DFT results

At the DFT (PBEsol) level, In₄AlP₄As (space group Imm2, #44) shows a calculated band-gap energy of 0.73 eV.

At the PBEsol+DMFT level, Ti₃Ru₂CoAl₃ (space group P6̄2m, #189) shows a highest long-lived on-site d-electron moment in the paramagnetic (PM) phase of 0.211 μB, an instantaneous d-shell moment (maximum over sites) of 1.588 μB and a mass enhancement m*/m of 1.197.

At the r2SCAN meta-GGA level, zincblende cadmium monosulfide (space group F4̄3m, #216) shows an average κL at room temperature of 15.86 W m-1 K-1 and a mean phonon thermal conductivity κph at room temperature, excluding phonon-isotope scattering of 16.75 W m-1 K-1. Experimentally, CdS (P63mc) has a thermal conductivity of 20 W/(m K) (283 K, handbook value).

At the r2SCAN meta-GGA level, TaNbInC (space group P3̄m1, #164) shows a basal-plane ρe-ph at room temperature of 20.03 uOhm cm, a 300 K lattice-scattering resistivity along c of 47.51 uOhm cm, a λep of 0.423 and an electron mean free path at room temperature of 6.444 nm.

According to M11, Pb₂MgSSe₂ (space group Imm2, #44) has a calculated band-gap energy of 5.26 eV.

At the r2SCAN meta-GGA level, Ag₂ZnTiTe₄ (space group I4̄, #82) shows a density ρ of 5.655 g/cm^3, an average nearest-neighbor distance of 2.673 Å, a lattice parameter along the a axis of 6.344 Å, a unit-cell parameter c of 12.25 Å and an avg. NN distance at the Ti site (4 neighbors) of 2.628 Å.

According to PBEsol+D3(BJ), NaYOsH₆ (space group F4̄3m, #216) has a me* of 0.63 m_e.

At the PET-OMAD-S+D3(BJ) (machine-learned potential) level, AsPO₂F₆ (space group P1̄, #2) (pressurized to 2 GPa) (remark: without LO-TO splitting) shows a highest-frequency Γ mode without LO–TO splitting of 1168 cm^-1.

At the PET-OMAD-S (machine-learned potential) level, LiTiCu₄ (space group F4̄3m, #216) (in the LiZrCu₄ lattice) shows a lowest Γ-point phonon frequency excluding acoustic modes (imaginary reported as negative) of 84.10 cm^-1.

At the DFT-LDA level, Ga6N5As (space group P31m) shows a volume per atom of 12.6 Å3/atom.

At the HSE06 hybrid DFT level, Sr₄SeS₅ (space group Cm, #8) shows a calculated band-gap energy of 2.71 eV.

According to DFT-LDA, SrNi2F6 (space group P-31m) (remark: doubtful: it includes the strain energy of another functional's geometry) has a heat of formation of -2.53 eV/atom.

At the HISS+SOC level, NaCl-type hafnium(IV) carbide (+2% (111) biaxial strain) shows a calculated band-gap energy of 0.00 eV.

At the r2SCAN meta-GGA level, ReGa (space group P2₁3, #198) shows a volume per atom of 14.6 Å3/atom.

According to DFT (PBEsol), CaCuAgIn (space group F-43m) has a compression modulus of 68 GPa.

According to r2SCAN meta-GGA, Li₂ZrP₂ (space group P3̄m1, #164) has a volume per atom of 17.1 Å3/atom.

At the r2SCAN meta-GGA level, FrBiF₆ (space group R3̄, #148) shows a heat of formation of -2.39 eV/atom.

At the r²SCAN+SOC level, Sn4Zn2S3Se3 (space group P3m1) shows a heat of formation of -0.47 eV/atom.

At the DFT-LDA level, Pt₇Au (space group Fm3̄m, #225) (remark: doubtful: it includes the strain energy of another functional's geometry) shows a heat of formation of 0.05 eV/atom.

At the HSE06 hybrid DFT level, LaYInAl (space group F-43m) shows a calculated band-gap energy of 0.00 eV.

According to AM05, CsMgBiBr₆ (space group P312, #149) (remark: doubtful: it relaxed to a cell whose proportions differ from the given one's by over 8%) has a lowest Γ-point phonon frequency excluding acoustic modes (imaginary reported as negative) of 12.22 cm^-1.

At the rVV10 level, Al₂IBr (space group C2/m, #12) (in the Ga₂IBr lattice) shows an average nearest-neighbor distance of 2.602 Å and an average Al-site bond length (first coordination sphere) of 2.543 Å.

According to r²SCAN+D3(BJ), Rb2CaMgF6 (space group Fm-3m) has a heat of formation of -3.69 eV/atom.

According to DFT (PBEsol), In₂B₄As₃Bi₃ (space group P3m1, #156) (in the In₂B₄As₃Sb₃ lattice) has a lowest Γ-point phonon frequency excluding acoustic modes (imaginary reported as negative) of 18.03 cm^-1.

At the SCAN level, ZrVCu (space group Imma, #74) (remark: doubtful: it includes the strain energy of another functional's geometry) shows a heat of formation of -0.03 eV/atom.

At the DFT (PBEsol) level, W₂TaNbC₄ (space group Pmmm, #47) shows a volume per atom of 10.6 Å3/atom.

At the HSE06 hybrid DFT level, Ti₃Mo₅ (space group Fmmm, #69) shows a calculated band-gap energy of 0.00 eV.

According to DFT (PBEsol), Mg₅ZnO₆ (space group P6̄m2, #187) (pressurized to 4 GPa) has a calculated band-gap energy of 2.68 eV.

At the r2SCAN meta-GGA level, Hf₂MoSi₆ (space group C222, #21) shows a λep of 0.269 and an electron mean free path at room temperature of 13.56 nm.

According to DFT (PBEsol), ilmenite-type MgGeO3 (space group R-3) (-2% uniaxial strain along [0001]) has a total (electronic + ionic) dielectric constant of 10.7. Measurements on unstrained MgGeO3 (Pbca) find a static permittivity of 6.8 (polycrystal, microwave dielectric measurement).

According to SG4, Zn₂Pb₂Bi₃As (space group C2, #5) has a heat of formation of 0.20 eV/atom.

At the HSE06 hybrid DFT level, Ca₂SnF₈ (space group C2/m, #12) (in the Sr₂SnF₈ lattice) shows a lowest Γ-point phonon frequency excluding acoustic modes (imaginary reported as negative) of 79.13 cm^-1.